First-principles data

Crystal  Space group  Case  Method  Remark  Result  experiment
tetragonal NiNbAl2  P4/mmm  -  OFR2  -  V/N 14.2 Å^3/atom  -
orthorhombic Pb4Se2STe  Cmmm  -  HSE06  -  theoretical energy gap 0.68 eV  -
orthorhombic Mg2CdZn2O5  Imm2  -  GGA-PBEsol  -  G_Hill 34.43 GPa; Young's modulus (Voigt–Reuss–Hill average) 94.64 GPa; Poisson's ratio ν_H in the Hill approximation 0.374; speed of sound (longitudinal, polycrystalline) 5.912 km s⁻¹; transverse sound velocity v_t of the polycrystalline aggregate 2.649 km s⁻¹  -
L12 AlCu3  -  -  rSCAN  -  density of states within about 0.2 eV of the Fermi energy 0.285 states/eV per atom; mean Fermi speed 11.28 10⁵ m/s  -
orthorhombic MgZn3O4  Cmmm  under uniaxial strain of -3.6% in the [100] direction, other dimensions fixed  GGA-PBEsol  -  theoretical energy gap 1.50 eV  Mg0.25Zn0.75O (alloy, wurtzite, P63mc): band gap 3.8 eV (film, 300 K, optical absorption)
tetragonal Mg4Mn4Sn3Ge  I4mm  -  r²SCAN  -  net spin moment 1.27 μB per atom  -
tetragonal Li2AgPS4  I-42m  -  r²SCAN  -  heat of formation -0.83 eV/atom  -
tetragonal Cs2GeF2Cl4  I4/mmm  -  GGA-PBEsol  without LO-TO splitting  highest phonon wavenumber at q = 0 (without LO–TO splitting) 572 cm-1  -
monoclinic Cs2Hg2Br2ICl3  Pm  -  PBEsol+D3(BJ)  doubtful  m_h* (harmonic average over directions) 1.722 mₑ  -
trigonal MgTiCu2Ga2  P-3m1  constrained to the MgScCu2Ga2 lattice  WC+SOC  -  density of states within about 0.2 eV of the Fermi energy 0.351 states/eV per atom  -
hexagonal diamond silicon  P63/mmc  -  HSE06  -  theoretical energy gap 1.00 eV  band gap 1.2 eV (4-layer polytype, optical transmission)
tetragonal YLuNb2O8  I-4  -  WC  doubtful: the cell and its end members may not have kept one structure  excess enthalpy over a mechanical mixture of I41/a YNbO4 and I41/a LuNbO4 0.956 meV atom⁻¹  -
orthorhombic ScGa2AlN4  Pmm2  +2% strain applied along the [100] axis  PBEsol on HSE06 bands + spin-orbit coupling  -  directionally averaged electron mobility at 300 K 861.2 cm²/Vs; electron mobility parallel to the applied stress at 300 K 1004 cm²/Vs; μ_n (⊥ stress, avg., 300 K) 789.9 cm²/Vs  -
monoclinic In4Se3S3  Cm  -  rVV10  -  V/N 25.5 Å^3/atom  -
orthorhombic TiWCoCu  Pmmm  +2% strain applied along the [001] axis  GGA-PBEsol  -  density of states within about 0.2 eV of the Fermi energy 0.877 states/eV per atom; mean Fermi speed 3.827 10⁵ m/s; energy relative to the unstrained structure 2.323 meV atom⁻¹; uniaxial stress (+ tensile, − compressive) 3.206 GPa  -
rhombohedral CaYSbS  R3m  -  LDA  -  density of states within about 0.2 eV of the Fermi energy 0.171 states/eV per atom; mean Fermi speed 4.772 10⁵ m/s  -
Be2ZnSe3  Cc  +3.6% biaxial strain in the (001) plane, other dimensions held  GGA-PBEsol  without LO-TO splitting  highest phonon wavenumber at q = 0 (without LO–TO splitting) 496 cm-1  -
tetragonal CdSnO2  I-42d  -  LDA  doubtful: it includes the strain energy of another functional's geometry  heat of formation -1.19 eV/atom  -
orthorhombic gallium(II) sulfide  Pnnm  -  r2SCAN+D4  without LO-TO splitting  highest phonon wavenumber at q = 0 (without LO–TO splitting) 404 cm-1  GaS (β, P63/mmc): highest zone-centre phonon 359.9 cm⁻¹ (298 K, A1g mode, Raman)
trigonal Sr3SeTe2  P-3m1  -  GGA-PBEsol  -  average electron effective mass 0.34 mₑ  -
SrAlGaSe4  Ama2  -  SOGGA11  -  heat of formation -1.09 eV/atom  -
CaO2  Cmcm  -3% biaxial strain in the (001) plane  HSE06  -  cell parameter a 4.469 Å; cell length b 7.887 Å; unit cell dimension c 4.651 Å; density ρ 2.921 g cm⁻³; average nearest-neighbour interatomic distance 1.748 Å; shortest Ca–X distance (X in the first shell) 2.297 Å  unstrained CaO2 (I4/mmm): density 3.23 g/cm³
orthorhombic silicon disulfide  -  under uniaxial strain of -2.25% in the [010] direction, other dimensions fixed  HSE06+BSE  -  E_B of the lowest-lying direct exciton 0.902 eV; RI at 589 nm (incl. excitons) 2.254  -
PbBiO2F  P21/m  +0.75% uniaxial strain along [001]  HSE06  -  theoretical energy gap 3.27 eV  -